First-principles data

Within DFT (r2SCAN), Pd6BeTl2 (space group Fm-3m) is found to have a bulk modulus B of 138 GPa.
Cr2 H2 Zr1 (space group I4̄) was studied in DFT (PBE), where its bulk modulus B equals 125 GPa.
Within DFT (r2SCAN), AgZnVO4 (space group Pc) is found to have a bulk modulus B of 47 GPa.
Within DFT (r2SCAN), In2 Pt1 (space group Fm3̄m) is found to have a bulk modulus B of 108 GPa.
Hg1 Ni2 Y2 (space group Cmmm) was studied in DFT (r2SCAN), where its bulk modulus B equals 87 GPa.
Ni6 Si1 Ti1 (space group Fm3̄m) was studied in DFT (r2SCAN), where its bulk modulus B equals 226 GPa.
Cu1 P5 Zr4 (space group P3̄m1) was studied in DFT (r2SCAN), where its bulk modulus B equals 124 GPa.
Within DFT (PBE), sodium orthothioborate (Na₃BS₃) (space group Cc) is found to have a bulk modulus B of 15 GPa.
Within DFT (r2SCAN), B2 F7 Na1 (space group C2/c) is found to have a bulk modulus B of 11 GPa.
Within DFT (r2SCAN), Eu1 Lu2 O4 (space group Cmcm) is found to have a bulk modulus B of 140 GPa.
Within r2SCAN+rVV10, Eu1 Ge2 Li5 (space group R3̄m) is found to have a bulk modulus B of 30 GPa.
Os2VGa (space group Fm-3m) was studied in DFT (r2SCAN), where its bulk modulus B equals 295 GPa.
B4 Ni1 Sc1 (space group Cmmm) was studied in DFT (PBE), where its bulk modulus B equals 212 GPa.
B6 Cr1 Sr1 Ta1 (space group Imm2) was studied in DFT (r2SCAN), where its bulk modulus B equals 189 GPa.
Within DFT (r2SCAN), C4 In1 Ti5 (space group R3m) is found to have a bulk modulus B of 187 GPa.
Within DFT (r2SCAN), aluminum tetraoxycarbide (Al₄CO₄) (space group Cc) is found to have a bulk modulus B of 139 GPa.
Within DFT (r2SCAN), alpha-Ti (space group P63/mmc) is found to have a bulk modulus B of 118 GPa. In the lab, Ti (P63/mmc) shows a bulk modulus of 107.7 GPa (293 K).
Au3In2Sn4 (space group I-4m2) was studied in DFT (r2SCAN), where its bulk modulus B equals 73 GPa.
Within r2SCAN+rVV10, Bi1 Mg1 Ni1 O6 Rb1 (space group P312) is found to have a bulk modulus B of 58 GPa.
B1 Ni2 Zn1 (space group Cmcm) was studied in DFT (r2SCAN), where its bulk modulus B equals 187 GPa.
Within DFT (r2SCAN), Zr2RuCd (space group P4/mmm) is found to have a bulk modulus B of 130 GPa.
Within DFT (PBE), full-Heusler ScPd₂Sn is found to have a bulk modulus B of 124 GPa.
Within DFT (r2SCAN), CuAu-ordered copper indium telluride (space group P4̄m2) is found to have a bulk modulus B of 49 GPa. As measured, CuInTe2 (I-42d) has a bulk modulus of 45.4 GPa.
Within r2SCAN+rVV10, Au1 Cl1 Mo2 S4 (space group Pmm2) is found to have a bulk modulus B of 40 GPa.